DFT results

When CaIn2Si2 in P4mm is calculated with PW91, the atomic volume is 28.4 Å^3/atom. When TaNb4C5 in P-6m2 is calculated with PET-OMat-S (machine-learned potential), the atomic volume is 11.7 Å^3/atom. When Al6P5As in P3m1 (-1% biaxial strain in the (0001) plane) is calculated with DFT (LDA), the atomic volume is 20.1 Å^3/atom. When PbHfO3 in P4mm is calculated with DFT-PBEsol, the atomic volume is 14.1 Å^3/atom. Experiment gives PbHfO3 (Pbam) a volume of 14.10 Å³/atom (100 K, diffraction). When Hf2Au in I4/mmm is calculated with SevenNet-l3i5 (machine-learned potential), the atomic volume is 20.6 Å^3/atom. Experiment gives it a volume of 20.19 Å³/atom (diffraction). We ran DFT-PBEsol on NaCuNb2O6 in R3 and found that its atomic volume is 11.3 Å^3/atom. We ran PET-OMAD-S (machine-learned potential) on WMo2N3 in Cm and found that its atomic volume is 9.8 Å^3/atom. We ran Vashishta (force field) on α-quartz SiO2 in P3221 (+2.4% biaxial strain in the (0001) plane) and found that its atomic volume is 13.0 Å^3/atom. Experimentally, unstrained SiO2 (P3221) has a volume of 12.57 Å³/atom (diffraction). When GaAl2BP4 in Pm is calculated with MACE-MPA-0 (machine-learned potential), the atomic volume is 18.5 Å^3/atom. When ordered Ba0.5Ca0.5TiO3 in P4/mmm (+1.5% biaxial strain in the (001) plane) is calculated with CHGNet 0.3.0+D3(BJ) (machine-learned potential), the atomic volume is 12.4 Å^3/atom. When Bi3Sb in R3m is calculated with PBEsol+D3(BJ), the atomic volume is 32.2 Å^3/atom. We ran BLYP+D3(BJ) on Ga2Al2SbAs3 in Amm2 (-0.75% uniaxial strain along [010]) and found that its atomic volume is 24.4 Å^3/atom. We ran DFT-r2SCAN on rock-salt TiC (at 8 GPa) and found that its atomic volume is 9.9 Å^3/atom. Experiment gives TiC (Fm-3m) at ambient pressure a volume of 10.13 Å³/atom (diffraction). We ran DFT-PBE on Co3NiSiGe in Pm (+4.5% biaxial strain in the (010) plane) and found that its atomic volume is 11.8 Å^3/atom. We ran DFT (LDA) on Zr2TiSnS8 in C2/m and found that its atomic volume is 21.1 Å^3/atom. We ran rigid-ion Morse (force field) on Zr2GeO6 in Immm and found that its atomic volume is 10.4 Å^3/atom.